{"compound": "monoclinic InSbTe3", "space_group": "Cm", "system": "under 1 GPa", "method": "DFT-LDA", "atomic volume [Å³ per atom]": 29.5}
{"compound": "monoclinic Na2Fe2Nb4O13", "space_group": "C2/m", "method": "PBE+U", "atomic volume [Å³ per atom]": 14.2}
{"compound": "orthorhombic ordered Hf0.75Ti0.25S2", "space_group": "Pmm2", "method": "MACE-MPA-0 (machine-learned potential)", "atomic volume [Å³ per atom]": 26.0}
{"compound": "hexagonal YNbAs2Cl2", "space_group": "P-6m2", "method": "optB88-vdW", "atomic volume [Å³ per atom]": 22.6}
{"compound": "tetragonal Bi2O2Se", "space_group": "I4/mmm", "system": "uniaxially strained by -4.5% along [001]", "method": "DFT (PBEsol)", "atomic volume [Å³ per atom]": 17.8, "experiment": "unstrained Bi2O2Se (I4/mmm): volume = 18.49 Å³/atom (diffraction)"}
{"compound": "rhombohedral Li4AgCl5", "space_group": "R-3m", "method": "PET-MAD-S 1.6 (machine-learned potential)", "atomic volume [Å³ per atom]": 17.8}
{"compound": "GeSn7", "space_group": "P-43m", "system": "+1.6% uniaxial strain along [110]", "method": "SCAN", "atomic volume [Å³ per atom]": 33.8}
{"compound": "fluorite-type BaCl2", "method": "DFT (PBE)", "atomic volume [Å³ per atom]": 33.6, "experiment": "volume = 32.95 Å³/atom (diffraction)"}
{"compound": "InAlP2", "space_group": "P-4m2", "system": "-3% uniaxial strain along [001]", "method": "DFT (PBEsol)", "atomic volume [Å³ per atom]": 22.5}
{"compound": "tetragonal CoNiAl2", "space_group": "P4/mmm", "system": "under 16 GPa", "method": "DFT (PBEsol)", "atomic volume [Å³ per atom]": 10.7}
{"compound": "tetragonal LaCuOS", "space_group": "P4/nmm", "system": "uniaxially strained by -1.5% along [110]", "method": "WC", "atomic volume [Å³ per atom]": 16.3, "experiment": "unstrained LaCuOS (P4/nmm): volume = 17.00 Å³/atom (diffraction)"}
{"compound": "hexagonal ZrP", "method": "DFT (PBEsol)", "atomic volume [Å³ per atom]": 18.1, "experiment": "ZrP (Fm-3m): volume = 18.30 Å³/atom (diffraction)"}
{"compound": "monoclinic In2GaSc3N6", "space_group": "Cm", "method": "DFT (PBEsol)", "atomic volume [Å³ per atom]": 14.0}
{"compound": "tetragonal MnCoPd", "space_group": "I4mm", "method": "PET-OMat-S (machine-learned potential)", "atomic volume [Å³ per atom]": 13.4}
{"compound": "cubic BaSnO3", "space_group": "Pm-3m", "method": "r2SCAN meta-GGA", "atomic volume [Å³ per atom]": 14.2, "experiment": "volume = 13.87 Å³/atom (diffraction)"}
{"compound": "Ge-IV", "method": "DFT-LDA", "atomic volume [Å³ per atom]": 20.4, "experiment": "Ge (Fd-3m): volume = 22.64 Å³/atom (298 K, diffraction)"}
{"compound": "MgI2", "space_group": "R-3m", "method": "r2SCAN+rVV10", "atomic volume [Å³ per atom]": 34.4, "experiment": "MgI2 (P-3m1): volume = 34.18 Å³/atom (150 K, diffraction)"}
{"compound": "tetragonal Ba2SrRu3O9", "space_group": "P4/mmm", "method": "MACE-MPA-0 (machine-learned potential)", "atomic volume [Å³ per atom]": 13.1}
{"compound": "TaAs", "space_group": "I41md", "system": "+1.6% biaxial strain in the (001) plane", "method": "r2SCAN meta-GGA", "atomic volume [Å³ per atom]": 17.7}
{"compound": "tetragonal KLaTi2O6", "space_group": "P4/mmm", "method": "PET-OMAD-S+D3(BJ) (machine-learned potential)", "atomic volume [Å³ per atom]": 11.6}
{"compound": "orthorhombic TiZrTaV", "space_group": "Pmm2", "method": "MACE-MPA-0 (machine-learned potential)", "atomic volume [Å³ per atom]": 17.8}
{"compound": "zinc-blende AlP", "space_group": "F-43m", "method": "GFN1-xTB (tight binding)", "atomic volume [Å³ per atom]": 21.5}
{"compound": "AgTaO3", "space_group": "R-3c", "method": "DFT (PBEsol)", "atomic volume [Å³ per atom]": 12.0, "experiment": "AgTaO3 (R3c): volume = 12.10 Å³/atom (diffraction)"}
{"compound": "trigonal Cu2SnF6", "space_group": "P-31m", "method": "DFT (PBE)", "atomic volume [Å³ per atom]": 13.5}
{"compound": "orthorhombic HgSn2ZnO4", "space_group": "Imm2", "system": "under 3 GPa", "method": "r2SCAN+rVV10", "atomic volume [Å³ per atom]": 15.3}
{"compound": "hexagonal ordered Ta0.5Nb0.5C", "space_group": "P-6m2", "system": "uniaxially strained by +1% along [11-20]", "method": "PET-OMat-S (machine-learned potential)", "atomic volume [Å³ per atom]": 13.3}
{"compound": "orthorhombic LaWSb3", "space_group": "Pbcm", "method": "DFT (PBE)", "atomic volume [Å³ per atom]": 26.2}
{"compound": "monoclinic HgMg5Te6", "space_group": "Cm", "method": "DFT (PBEsol)", "atomic volume [Å³ per atom]": 33.6}
{"compound": "orthorhombic GaBAsSb", "space_group": "Immm", "method": "PET-OMAD-S (machine-learned potential)", "atomic volume [Å³ per atom]": 18.1}
{"compound": "tetragonal ordered Ge0.5Si0.5O2", "space_group": "P-42_1m", "method": "r2SCAN meta-GGA", "atomic volume [Å³ per atom]": 8.6}
{"compound": "PbGe", "space_group": "F-43m", "method": "DFT-LDA", "atomic volume [Å³ per atom]": 31.2}
{"compound": "orthorhombic TaReSi", "space_group": "Ima2", "system": "(100)-plane biaxial strain: +1%", "method": "DFT (PBEsol)", "atomic volume [Å³ per atom]": 14.9}